With PET-OMat-S (machine-learned potential), we obtain for perovskite caesium cadmium fluoride (+2% biaxial strain in the (001) plane, other dimensions held) an energy relative to the unstrained cell of 5.491 meV/atom and a mean in-plane stress, positive in tension of 2.182 GPa.

With r²SCAN, we obtain for a sheet of BiSb3Te6 an electron affinity of 4.14 eV.

With PBE, we obtain for a sheet of AuGaSSe a lowest optical phonon at the zone centre (negative if imaginary) of 28.99 cm⁻¹.

With PET-MAD-S 1.6 (machine-learned potential), we obtain for hexagonal yttrium aluminum arsenide (Y2AlAs3) (#187) a formation energy of -1.08 eV/atom.

Calculations on LaNi3 (R-3m) (+2% uniaxial strain along [1-100]) with PBEsol (remark: doubtful) yield a density of states within about 0.4 eV of the Fermi level of 0.824 states/eV per atom.

Calculations on HfZr2VN4 (C2/m) with PBEsol yield a volume of 11.0 Å³/atom.

Calculations on monoclinic vanadium selenide (V3Se4) (#12) with r²SCAN yield a net magnetic moment of 0.29 μB/atom.

With PBEsol, we obtain for orthorhombic strontium indium vanadium sulfide (Sr2InVS6) (#25) a volume of 23.9 Å³/atom.

Calculations on LiFeRhF6 (P42nm) with r²SCAN yield a largest spin moment on one atom of 3.760 μB.

With GW (G₀W₀@PBE), we obtain for hexagonal tungsten molybdenum sulfide (WMoS4) (#187) a calculated band gap of 1.29 eV. Experimentally, WMoS4 (alloy, P63/mmc) has a band gap of 1.4 eV (photoluminescence at ambient conditions).

With PBE, we obtain for C (Cmcm) a density of 3.225 g/cm³, a mean distance to the nearest neighbour of 1.529 Å, a lattice constant a of 2.515 Å, a lattice constant b of 7.051 Å, a lattice constant c of 8.368 Å and a mean distance from the C site to its 4 nearest neighbours of 1.553 Å. When C (pyrolytic carbon) is measured, the density is 2.21 g/cm³.

With RPBE, we obtain for corundum (aluminium oxide) a mean electron effective mass of 0.37 m_e.

Calculations on PtPd5Ge2Si (Pm) (-1% uniaxial strain along [100]) with PBE yield a density of states within about 0.2 eV of the Fermi level of 0.222 states/eV per atom, an energy relative to the unstrained cell of 0.362 meV/atom and a uniaxial stress, positive in tension of -0.822 GPa.

With PBEsol, we obtain for SrCaTiSnO6 (P4mm) a volume of 12.5 Å³/atom.

Calculations on rhombohedral Ru4GeSi3 (#146) (+1.5% uniaxial strain along [0001], other dimensions held) with PBE yield a mean distance to the nearest neighbour of 2.415 Å, a shortest distance from Si to its first shell of neighbours of 2.402 Å and a longest distance from Si to its first shell of neighbours of 3.045 Å.

With PBEsol, we obtain for NiAs-type RhBi a lattice constant a of 4.114 Å, a lattice constant c of 5.634 Å, a density of 12.55 g/cm³ and a mean distance to the nearest neighbour of 2.761 Å. In the lab, it shows a = 4.094, c = 5.663 Å (B8_1 (NiAs type)) and a density of 12.5 g/cm³ (powder, 293 K, annealed at 250 C, immersion in CCl4).

With MACE-MPA-0 (machine-learned potential), we obtain for orthorhombic lanthanum scandium oxide (+3% uniaxial strain along [100]) an energy relative to the unstrained cell of 6.687 meV/atom and a uniaxial stress, positive in tension of 5.361 GPa.

Calculations on orthorhombic Pb2STe (#25) (-3% biaxial strain in the (100) plane) with r²SCAN yield an energy relative to the unstrained cell of 13.51 meV/atom and a mean in-plane stress, positive in tension of -2.259 GPa.

With PBEsol, we obtain for tetragonal intermetallic Ru2PtAgAl (#107) (+4.5% uniaxial strain along [110], other dimensions held) a mean distance to the nearest neighbour of 2.608 Å, a shortest distance from Pt to its first shell of neighbours of 2.688 Å and a longest distance from Pt to its first shell of neighbours of 2.928 Å.

Calculations on tetragonal strontium iron tantalum oxide (Sr2FeTaO6) (#123) with WC yield a formation energy of -2.90 eV/atom.

Calculations on rhombohedral GaBP2 (#160) with PBEsol (remark: without LO-TO splitting) yield a highest zone-center phonon frequency of 730 cm-1.

Calculations on CdSiN2 (R3m) (at 16 GPa) with PBE+D3 yield a volume of 11.2 Å³/atom.

Calculations on trigonal HfMo5CN5 (#156) (-0.75% biaxial strain in the (0001) plane) with PBE yield a density of states within about 0.4 eV of the Fermi level of 0.410 states/eV per atom, an energy relative to the unstrained cell of 2.384 meV/atom and a mean in-plane stress, positive in tension of -4.786 GPa.

Calculations on monoclinic Mg10GeBi (#5) (+2.4% biaxial strain in the (001) plane, other dimensions held) with r²SCAN yield a calculated band gap of 0.00 eV.

With PBE+D3(BJ), we obtain for hexagonal tungsten sulfide selenide (#187) (+2.4% biaxial strain in the (0001) plane, other dimensions held) a hole mass (harmonic mean over directions) of 0.711 m_e, an energy relative to the unstrained cell of 17.18 meV/atom and a mean in-plane stress, positive in tension of 5.934 GPa.

With PBEsol, we obtain for rhombohedral scandium silver selenide (ScAgSe2) (#160) a mean electron effective mass of 0.61 m_e.

Calculations on orthorhombic TiSO5 (#62) (at 6 GPa) with PBE yield a calculated smallest direct gap of 2.331 eV.

Calculations on Sn3Ge2 (P4/mbm) (+1% uniaxial strain along [110]) with revTPSS yield a density of states within about 0.2 eV of the Fermi level of 0.480 states/eV per atom.

With PET-OMat-S (machine-learned potential), we obtain for monoclinic nickel cadmium germanide (Ni4Cd3Ge3) (#10) a bulk modulus of 100 GPa.

Calculations on orthorhombic intermetallic LuTiNbAl (#25) (on the lattice of LuHfNbAl) with PBE yield a calculated band gap of 0.00 eV.

Calculations on trigonal Al3PAsSb (#156) (at 2 GPa) with PBE yield a change in volume of -2.925 %.

With r2SCAN+D3(BJ), we obtain for trigonal indium gallium sulfide (InGa3S4) (#156) a mean electron effective mass of 0.56 m_e.